Calculated properties

When Al1 Ga2 N3 (space group C2/c) is calculated with MACE-MPA-0 (machine-learned potential), the V/N is 9.3 Å³ per atom.

We ran PBEsol on Al1 Ge1 In1 La2 Si1 (space group Imm2) (uniaxially strained by +0.75% along [100]) and found that its computed electronic band gap is 0.00 eV.

When ordered W0.25Mo0.75Se2 (space group Pmm2) is calculated with rev-vdW-DF2, the V/N is 20.5 Å³ per atom.

When beta-trisilicon tetranitride (+1% (10-10) biaxial strain) is calculated with HSE06@PBE, the computed direct band gap is 5.819 eV. When unstrained Si3N4 (γ, spinel, Fd-3m) is measured, the band gap is 5.05 eV (direct).

When Ga3AlN4 (space group P-43m) (+1% biaxial strain in the (110) plane) is calculated with LDA, the strain energy is 2.852 meV per atom and the ⟨σ∥⟩ (tension positive) is 4.310 GPa.

When O5 Sb1 Ta1 (space group Cmcm) is calculated with PET-MAD-S 1.6 (machine-learned potential) (remark: without LO-TO splitting), the ω_max(Γ) is 1036 cm⁻¹.

When Ca3 P1 Sb1 (space group Pmm2) (-1.5% (010) biaxial strain) is calculated with PET-MAD-S 1.6 (machine-learned potential) (remark: without LO-TO splitting), the ω_max(Γ) is 283 cm⁻¹.

When Ba3B2N4 (barium nitridoborate) (space group P2_12_12_1) (+2.4% (001) biaxial strain) is calculated with PET-MAD-S 1.6+D3(BJ) (machine-learned potential), the V/N is 19.5 Å³ per atom. In experiments on unstrained Ba3B2N4 (P212121), the volume is 19.25 Å³/atom (diffraction).

When O8 Sn3 Zn2 (space group P6_3mc) is calculated with HSE06@PBE, the computed electronic band gap is 3.23 eV.

We ran PET-OMAD-S+D3(BJ) (machine-learned potential) on cubic TiS2 (space group Fd-3m) and found that its lowest optical phonon frequency at Γ (imaginary shown as negative) is 127.6 cm⁻¹.

We ran PBEsol on a nanosheet of HfSe2 (hafnium(IV) selenide) and found that its computed electronic band gap is 0.57 eV.

We ran MACE-MPA-0 (machine-learned potential) on ordered Ga0.75Al0.25P (space group P3m1) (uniaxially strained by +2% along [0001]) and found that its V/N is 21.2 Å³ per atom.

When AlBN2 (space group P-62m) (at 1 GPa) is calculated with HSE06@PBE, the computed electronic band gap is 3.64 eV.

We ran PW91 on a nanosheet of ordered VS0.5Se1.5 (in the W2SSe3 lattice) and found that its computed electronic band gap is 0.00 eV.

We ran PBEsol on Mn2 Ni1 S2 Se1 (space group P3m1) (+2% (11-20) biaxial strain) and found that its V/N is 15.4 Å³ per atom.

When CoAl (cobalt monoaluminide) (space group Cm) is calculated with rev-vdW-DF2, the average DOS within approximately ±0.2 eV of the Fermi level is 0.846 states/eV per atom, the spin polarisation of the electronic states near the Fermi level is -15.97 % and the largest local magnetic moment (spin contribution) is 0.306 μB.

We ran Stillinger-Weber (force field) on ordered ZnS0.2Te0.8 (space group R3m) and found that its bulk modulus B0 is 69 GPa.

We ran PBE0+D4+SOC on Se (elemental selenium) (space group P3_121) and found that its computed electronic band gap is 1.48 eV. Experiment gives it a band gap of 1.8 eV (0 K).

We ran r2SCAN on Cl1 H2 Li1 O1 (space group Cmcm) (+1.5% (100) biaxial strain) and found that its lowest optical phonon frequency at Γ (imaginary shown as negative) is 90.05 cm⁻¹.

We ran PBE on O8 Sc1 Si2 Ta1 (space group I-4m2) and found that its direction-averaged hole mass mh (harmonic mean) is 2.526 m0.

When Hf2 N3 Ti1 (space group P-3m1) (+3% (0001) biaxial strain) is calculated with revTPSS, the average DOS within approximately ±0.2 eV of the Fermi level is 0.357 states/eV per atom.

We ran optB88-vdW on Cu1 Li1 O2 (space group C2/m) (at 2.5 GPa) and found that its V/N is 9.3 Å³ per atom.

When ordered In0.75Al0.25N (space group Cm) is calculated with PBEsol, the effective mass of electrons is 0.07 m0.

We ran LDA on YCoO3 (space group R-3c) and found that its a is 5.287 angstrom, its c is 12.00 angstrom, its density is 6.718 g/cm3 and its mean distance to the closest neighbouring atom is 1.942 angstrom.

When Mg1 O6 W2 Zn1 (space group R3) is calculated with PBE, the computed electronic band gap is 0.00 eV.

We ran LDA (VWN) on Pt1 Se4 Ti1 (space group P-3m1) and found that its average DOS within approximately ±0.2 eV of the Fermi level is 0.306 states/eV per atom.

We ran r2SCAN on N8 Si3 Zr3 (space group Pm) (remark: doubtful) and found that its effective mass of electrons is 1.07 m0.

We ran LDA on LiBi (space group P4/mmm) (+2.4% uniaxial strain along [100]) (remark: doubtful: the k-mesh, or the interpolation on it, may be too coarse; without LO-TO splitting) and found that its ω_max(Γ) is 266 cm⁻¹.

When W2MoSi6 (space group C222) (+3% biaxial strain in the (001) plane) is calculated with PET-OMAD-S (machine-learned potential), the strain energy is 25.15 meV per atom and the ⟨σ∥⟩ (tension positive) is 9.475 GPa.

When PtBrCl (space group Cc) (+0.5% biaxial strain in the (010) plane) is calculated with rev-vdW-DF2, the a is 12.23 angstrom, the cell length b is 3.743 angstrom, the c is 6.863 angstrom, the density is 6.775 g/cm3, the mean distance to the closest neighbouring atom is 2.375 angstrom and the distance from bromine to the closest atom in its first coordination shell is 2.438 angstrom.

When rutile nickelous fluoride (space group P4_2/mnm) (uniaxially strained by -0.8% along [110]) is calculated with PBEsol, the average strain perpendicular to the loading direction is 0.183 %.

We ran PBEsol on K2NiF4-type calcium orthosilicate and found that its a is 3.569 angstrom, its c is 11.61 angstrom, its density is 3.870 g/cm3, its mean distance to the closest neighbouring atom is 1.937 angstrom, its distance from calcium to the closest atom in its first coordination shell is 2.292 angstrom and its d_max from Ca to its first coordination shell is 2.526 angstrom. In the lab, it shows a = 3.564, c = 11.66 Å (powder). In the lab, Ca2SiO4 (phase not stated) shows a density of 3.28 g/cm³ (293 K).